Calculated properties

Calculations on In2Te2S3 (C2/m) with rev-vdW-DF2 yield a cell volume per atom of 28 Å³ per atom.
When EuGa (P-1) is measured, the volume is 27.53 Å³/atom (diffraction). With PBEsol, we obtain for EuGa (C2/m) a cell volume per atom of 24 Å³ per atom.
With PBEsol+DMFT, we obtain for a 2D form of IrNiSe4 (C2/m) (thickness of 2 layers) a largest paramagnetic-state d-shell local moment at long times of 0.043 μB, a maximum short-time (τ = 0) d-shell moment of 1.083 μB and a quasiparticle mass enhancement factor m*/mb of 1.018.
Calculations on CaMg4Pd2 (P42/mnm) with r2SCAN yield a formation energy per atom of -0.5 eV atom⁻¹.
Calculations on neutral antisite Si on the Te sublattice (Si_Te) in TaSiTe (P4/nmm) (24-atom simulation cell, with respect to the elemental phases) with HSE06 (remark: doubtful: it includes the strain energy of another functional's geometry) yield an E_form of 1.4 eV.
Calculations on the (010) surface of MgY3Ir3Zn2 (Amm2) (6.1 Å film) with HSE06 (remark: doubtful: it includes the strain energy of another functional's geometry) yield a surface energy per unit area of 1.5 J/m^2.
Calculations on Cu2AgInTiSe4 (P-42m) with SCAN yield an electron effective mass of 0.75 m_0.
With WC, we obtain for an As dopant on a Se site (As_Se) (next to 1 Rh and 2 Sb) in a sheet of RhSbSe4 (1-in-24 replacement) (remark: doubtful) a total magnetic moment per cell of 0.484 μB and a maximum local spin moment of 0.035 μB.
With PBEsol, we obtain for GdRu2B2 (Fddd) a cell volume per atom of 14 Å³ per atom.
Calculations on Cr3Rh4 (I4/mmm) with PET-OMat-S (machine-learned potential) (remark: without LO-TO splitting) yield a highest-frequency Γ mode without LO–TO splitting of 303 cm⁻¹.
Calculations on the (001) facet of dipotassium nickel tetrafluoride (K2NiF4) (I4/mmm) (thickness t = 6.5 Å) with PBEsol (remark: not the ground state) yield an EA of 3.2 eV.
With r2SCAN, we obtain for a Ni dopant on a Ge site (Ni_Ge) in Zr4Co7Ge6 (Im-3m) (1-in-12 replacement) an a-axis lattice constant of 7.809 Å, a ⟨dNN⟩ (dopant site, 5-fold coordination) of 2.483 Å and a relative variation of the volume per atom of -0.649 %.